DFT results

Task: estimate the PBEsol result for ordered Zr<sub>0.5</sub>Ti<sub>0.5</sub>Se<sub>2</sub> (P-4m2, No. 115).
Answer: formation energy per atom -0.9 eV per atom

Q: What does PBE give for Sr2SnTiO6 (Amm2)?
A: The formation energy per atom is -2.6 eV per atom.

Task: estimate the r2SCAN+D3(BJ) result for HfVTi<sub>2</sub>O<sub>8</sub> (Pmm2, No. 25) (remark: doubtful: it includes the strain energy of another functional's geometry).
Answer: formation energy per atom -3.1 eV per atom

Q: What does PBEsol give for Fe<sub>3</sub>PtPd (P4mm, No. 99)?
A: The formation energy per atom is -0.1 eV per atom.

Q: What does r2SCAN+rVV10 give for PbSnCl<sub>4</sub> (P4/nmm, No. 129)?
A: The formation energy per atom is -1.2 eV per atom.

Q: What does LDA give for ordered HgS<sub>0.5</sub>Se<sub>0.5</sub> (Cm, No. 8)?
A: The formation energy per atom is -0.2 eV per atom.

Task: estimate the PET-OMAD-S (machine-learned potential) result for Ga<sub>3</sub>Al<sub>3</sub>AsSb<sub>5</sub> (P3m1, No. 156).
Answer: formation energy per atom -0.1 eV per atom

Task: estimate the PET-OMat-S (machine-learned potential) result for ordered Ge<sub>0.1</sub>Si<sub>0.9</sub> (R3m, No. 160).
Answer: formation energy per atom 0.0 eV per atom

Q: What does LDA give for CuAu-ordered GaSb<sub>0.5</sub>As<sub>0.5</sub> (P-4m2, No. 115)?
A: The formation energy per atom is -0.2 eV per atom.

Task: estimate the LAK result for SrSn<sub>2</sub>As<sub>2</sub> (R-3m, No. 166) (remark: doubtful: it includes the strain energy of another functional's geometry).
Answer: formation energy per atom -0.5 eV per atom

Q: What does MACE-MPA-0 (machine-learned potential) give for Ca<sub>2</sub>BiTaO<sub>6</sub> (P4/mmm, No. 123)?
A: The formation energy per atom is -2.3 eV per atom.

Q: What does PET-OMat-S (machine-learned potential) give for ordered CuSe<sub>0.5</sub>Te<sub>0.5</sub> (P-6m2, No. 187)?
A: The formation energy per atom is 0.0 eV per atom.

Task: estimate the LDA result for Pb<sub>2</sub>ZnI<sub>6</sub> (P3m1, No. 156) (remark: doubtful: it includes the strain energy of another functional's geometry).
Answer: formation energy per atom -0.9 eV per atom

Q: What does PET-OMat-S (machine-learned potential) give for calcium trisulfide (Pmm2, No. 25)?
A: The formation energy per atom is -0.8 eV per atom.

Task: estimate the PET-OMAD-S (machine-learned potential) result for copper antimony disulfide (C2/c, No. 15).
Answer: formation energy per atom -0.3 eV per atom
Experimentally, CuSbS2 (Pnma) has a formation enthalpy of -126.9 kJ/mol (powder, 298 K, EMF with a Cu+ solid electrolyte).

Q: What does PBE give for La<sub>2</sub>TiMnO<sub>6</sub> (P4/mmm, No. 123)?
A: The formation energy per atom is -2.9 eV per atom.